Simulation summary

compound, space group, case, functional, remark, result, experiment
V2Se3, Cm, "Mn dopant on a vanadium site (site 2 of 3), substituted fraction x = 1/12", PBEsol, "doubtful: the cells may be in different spin or electronic states, so their differences needn't come from the stated change", ΔE_sub 1.03 eV, -
TiNb7, I4/mmm, "(100) face, thickness t = 9.2 Å", r2SCAN, -, theoretical VBM–CBM gap 0.00 eV, "bulk Nb0.875Ti0.125 (alloy, Im-3m): band gap 0 eV (a metal, no gap)"
NiVO4, Imma, "Sn dopant on a vanadium site, substituted fraction x = 1/6", M08-HX, "doubtful: the moment doesn't fit the electron count, so bands are partly filled on this k-mesh", theoretical maximum gap around the Fermi energy 0.405 eV; theoretical E_LUMO − E_HOMO 0.000 eV; net spin magnetisation per cell 2 μB; highest spin moment of any atom 1.176 μB, -
Hf2Zr5C3N4, Cm, "neutral missing Zr atom (site 3 of 5), 42-site supercell, all Δμ = 0 relative to the elemental phases", r2SCAN+SOC, doubtful: it includes the strain energy of another functional's geometry, formation energy 3.32 eV, -
KAg2SbSe4, I-42m, "(100) face, thickness t = 17.5 Å", PBEsol, -, conduction band minimum below the vacuum level 4.31 eV, -
Y3Sc2Sb3, P6_3/mcm, -, PBEsol+SOC, doubtful: it includes the strain energy of another functional's geometry, formation energy -1.00 eV/atom, -
PdNi2Al3, P4/mmm, -, r2SCAN-L, doubtful: it includes the strain energy of another functional's geometry, formation energy -0.70 eV/atom, -
ordered Ge0.4Si0.6, I4_1, "B dopant on a Si site (next to 1 Ge and 3 Si), substituted fraction x = 1/24", r2SCAN, -, a 8.676 angstrom; unit-cell edge length c 5.483 angstrom; average distance from the dopant site to its 4 nearest neighbors 2.089 angstrom; ΔV_atom/V_atom -2.240 %, -
CdZn2S3, Cc, "(010) surface, 11.7 Å film", r2SCAN, -, VBM depth below vacuum 6.20 eV, -
SrCu2B2O6, I4/mcm, -, HSE12s, not the ground state; doubtful, theoretical maximum gap around the Fermi energy 4.778 eV, -
Rb4OBr2, I4/mmm, "(100) face, thickness t = 13.5 Å", PBEsol+D3, -, conduction band minimum below the vacuum level 1.21 eV, -
Ti3In3Al2, P-62m, "(10-10) face, thickness t = 6.4 Å", MS0, -, E_vac − EF 3.80 eV, -
K2AuBr4, P4/mmm, "neutral missing K atom, 28-atom supercell", r2SCAN, -, average outward relaxation of the first-neighbor shell around the defect 0.065 angstrom; largest atomic shift in the host crystal 0.159 angstrom, -
LaAg, Pnma, -, r2SCAN, -, volume 28.6 Å^3/atom, LaAg (Pm-3m): volume 26.58 Å³/atom (diffraction)
AgIn4Bi, Pm, "Pb dopant on an In site (site 3 of 4), with 12.5% lead", r2SCAN, -, D(E) averaged from about 0.4 eV below to about 0.4 eV above EF 0.395 states/eV per atom, -
BeHg3S4, I-42m, "(100) surface, 14.0 Å film", WC, doubtful: it includes the strain energy of another functional's geometry, surface energy 0.71 J/m2, -
Au3O4, P2_1/c, "Pd dopant on an Au site (site 2 of 2), substituted fraction x = 1/12", r2SCAN, -, ΔE_sub -1.28 eV, -
VMn2Al5, I4/mmm, "Cd dopant on a Mn site, substituted fraction x = 1/8", PBEsol, -, D(E) averaged from about 0.4 eV below to about 0.4 eV above EF 0.544 states/eV per atom; near-EF spin polarization -21.40 %; highest spin moment of any atom 2.281 μB, -
BaZn2Al, R-3m, -, HSE06, doubtful: it includes the strain energy of another functional's geometry, formation energy -0.18 eV/atom, -
Cs2HfBrI5, I4mm, "neutral antisite I on the Hf sublattice, 36-atom supercell", PBEsol, -, theoretical maximum gap around the Fermi energy 0.600 eV; theoretical E_LUMO − E_HOMO 0.146 eV, -
Ta2WC3, I4/mmm, "(001) face, thickness t = 13.2 Å", r2SCAN, -, average nearest-neighbor distance 2.144 angstrom; extent of the slab's atomic coordinates along the surface normal 11.22 angstrom; shortest interatomic distance d_min 2.034 angstrom, -
LaScNi2Sn2, P-3m1, "(10-10) face, thickness t = 15.3 Å", HSE06, -, E_vac − EF 4.62 eV, -
Sr6ZnIn, C2/m, "neutral missing Sr atom (12-fold site), 32-atom supercell", HSE06, "doubtful: the average over energy may be far from the value at the Fermi level itself, and can even change the other way", D(E) averaged from about 0.4 eV below to about 0.4 eV above EF 0.768 states/eV per atom, -
LaY4Cu5, P4/mmm, -, optPBE-vdW, -, D(E) averaged from about 0.4 eV below to about 0.4 eV above EF 0.799 states/eV per atom, -